DFT results

Sn₂TiSe₄Te₂ (space group C2/m, no. 12), at p = 6 GPa by SCAN+rVV10 -> DOS near EF (about ±0.2 eV) 0.321 states/eV per atom
FeSi-type manganese silicide, +0.75% (001) biaxial strain by DFT-PBEsol -> DOS near EF (about ±0.2 eV) 0.674 states/eV per atom, spin polarisation near the Fermi level -39.32 %, largest on-site spin moment 0.965 Bohr magnetons, strain energy per atom 1.781 meV per atom, direction-averaged in-plane stress σip (positive for tension) 3.447 GPa [experimental value: unstrained MnSi (cubic B20, P213): ordered moment = 0.4 μB (for Mn, 0 K)]
NiCu₂Zn (space group P4/mmm, no. 123) by DFT-PBEsol -> DOS near EF (about ±0.2 eV) 0.282 states/eV per atom, Hill shear modulus 72.86 GPa, polycrystalline Young's modulus (Hill) 191.0 GPa, elastic stiffness c11 220.6 GPa, elastic stiffness c12 146.2 GPa, elastic stiffness c13 138.6 GPa
Y2SiS (space group R-3m) by DFT-PBEsol -> DOS near EF (about ±0.2 eV) 0.319 states/eV per atom, ⟨vF⟩ 4.348 10⁵ m/s, Hill shear modulus 41.47 GPa, polycrystalline Young's modulus (Hill) 106.0 GPa, elastic stiffness c11 119.8 GPa, elastic stiffness c12 55.29 GPa